Computed values

We ran HSE06 on Rb2NaSrCl5 (space group Cmc2_1) and found that its calculated minimum direct band gap is 6.22 eV and its calculated energy gap including spin-orbit interaction is 6.21 eV.
When Sr3PdAs2 (space group Pnma) is calculated with HSE06, the calculated minimum direct band gap is 0.59 eV and the calculated energy gap including spin-orbit interaction is 0.57 eV.
When Li2CoSnO4 (space group P2/m) is calculated with HSE06, the calculated minimum direct band gap is 3.44 eV and the calculated energy gap including spin-orbit interaction is 3.44 eV.
When AgMn2GeTe4 (space group I-42m) is calculated with HSE06, the calculated minimum direct band gap is 0.54 eV.
When PtSe (space group P42/mmc) is calculated with GW (G₀W₀@HSE06), the calculated minimum direct band gap is 1.37 eV, the spectral weight of the quasiparticle peak at the VBM is 0.79, the quasiparticle weight at the conduction band minimum is 0.78 and the calculated direct band gap with SOC is 1.30 eV.
We ran HSE06 on ordered Cs1.5K0.5AuH3 (space group P-3m1) and found that its calculated minimum direct band gap is 3.13 eV, its calculated energy gap including spin-orbit interaction is 2.82 eV and its calculated direct band gap with SOC is 3.12 eV.
We ran HSE06 on CuRhAsO6 (space group P-31c) and found that its calculated minimum direct band gap is 0.44 eV.
When ordered BeSn0.5Si0.5As2 (space group I-4) is calculated with GW (G₀W₀@r²SCAN), the calculated minimum direct band gap is 1.92 eV, the spectral weight of the quasiparticle peak at the VBM is 0.78, the quasiparticle weight at the conduction band minimum is 0.79, the calculated energy gap including spin-orbit interaction is 1.44 eV and the calculated direct band gap with SOC is 1.81 eV.
We ran GW (G₀W₀@r²SCAN) on Mg2B24C (space group P-4n2) and found that its calculated minimum direct band gap is 3.59 eV, its spectral weight of the quasiparticle peak at the VBM is 0.80 and its quasiparticle weight at the conduction band minimum is 0.81.
When 2H-SnS2 is calculated with GW (G₀W₀@r²SCAN), the calculated minimum direct band gap is 2.98 eV, the spectral weight of the quasiparticle peak at the VBM is 0.75, the quasiparticle weight at the conduction band minimum is 0.79, the calculated energy gap including spin-orbit interaction is 2.59 eV and the calculated direct band gap with SOC is 2.99 eV. Experimentally, it has a smallest direct gap of 2.88 eV (optical measurement) and a band gap of 2.22 eV (CdI2 type, single crystal, 300 K, indirect, allowed transitions, optical absorption).
We ran HSE06 on Cs2KSb2Cl9 (space group P-3m1) and found that its calculated minimum direct band gap is 2.96 eV, its calculated energy gap including spin-orbit interaction is 2.64 eV and its calculated direct band gap with SOC is 2.78 eV.
When SrSn2I6 (space group C2/m) is calculated with HSE06, the calculated minimum direct band gap is 2.88 eV, the calculated energy gap including spin-orbit interaction is 2.67 eV and the calculated direct band gap with SOC is 2.71 eV.
When Ba2AuScO6 (space group R-3m) is calculated with HSE06, the calculated minimum direct band gap is 3.68 eV, the calculated energy gap including spin-orbit interaction is 3.67 eV and the calculated direct band gap with SOC is 3.69 eV.
We ran HSE06 on K2GeSe4 (space group P21/c) and found that its calculated minimum direct band gap is 2.79 eV and its calculated energy gap including spin-orbit interaction is 2.70 eV.
When Hg5Re2O10 (space group P2_1/c) is calculated with HSE06, the calculated minimum direct band gap is 2.65 eV, the calculated energy gap including spin-orbit interaction is 2.53 eV and the calculated direct band gap with SOC is 2.67 eV.
We ran HSE06 on Fe3B7O13F (space group R3c) and found that its calculated minimum direct band gap is 4.12 eV.